Computed values

According to DFT-HSE06, a (100) film of CaZn2Al2 (about 8 Å thick) has a theoretical band gap of 0.00 eV.
At the PBE0+SOC level, LiLuRhSb (space group Imm2) shows a theoretical band gap of 1.47 eV.
At the sX-LDA level, a (100)-oriented film of Ba2HIO (about 12 Å thick (on the ordered crystal's own axes), with Sr for the outermost Ba) shows a theoretical band gap of 3.89 eV.
At the DFT-HSE06 level, a (101)-oriented surface of Al4Pd5Ta (space group P4/mmm, No. 123) (11.6 Å film) shows a theoretical band gap of 0.00 eV.
At the TASK level, Ga2SeTe (space group Pnma, No. 62) shows a theoretical band gap of 1.60 eV. In experiments on GaTe0.5Se0.5 (alloy, monoclinic, C2/m), the band gap is 1.8 eV (nanostructure, photoluminescence).
At the r2SCAN+rVV10 level, Fe6Ge4Sc (space group R-3m, No. 166) (remark: not the ground state) shows a theoretical band gap of 0.00 eV.
At the DFT-PBEsol level, a (100)-oriented surface of NiPt2Ta (space group Pmmn, No. 59) (6.6 Å film) shows a theoretical band gap of 0.00 eV.
At the vdW-DF-cx level, a (100)-oriented surface of InPd7 (space group I4/mmm, No. 139) (3.9 Å film) shows a theoretical band gap of 0.00 eV.
According to DFT-HSE06, Sc4Pt2CuZn (space group C2/m) has a theoretical band gap of 0.00 eV.
According to r2SCAN+rVV10, MoO6W (space group P-1, No. 2) has a theoretical band gap of 1.82 eV.
According to DFT-PBEsol, a (001)-oriented surface of Br4I2K2Te (space group C2/m, No. 12) (19.3 Å film) has a theoretical band gap of 1.83 eV.
At the DFT-HSE06 level, the (100) surface of MgCdTe2 (space group Pmn21) (11.4 Å film) shows a theoretical band gap of 2.81 eV.